Calculated properties

Calculations on rhombohedral NbVCN (R3m) with PBE yield a mean atomic volume of 10.1 Å^3/atom.
With GFN1-xTB (tight binding), we obtain for SiGe (R-3m) a mean atomic volume of 23.0 Å^3/atom.
With rigid-ion Morse (force field), we obtain for tetragonal SnTiSr2O6 (I4/m) (+0.5% equibiaxial strain in (001)) (remark: doubtful) a mean atomic volume of 12.8 Å^3/atom.
In the lab, Te (P3121) shows a volume of 33.77 Å³/atom (diffraction). Calculations on trigonal tellurium (P3121) with PBE yield a mean atomic volume of 34.8 Å^3/atom.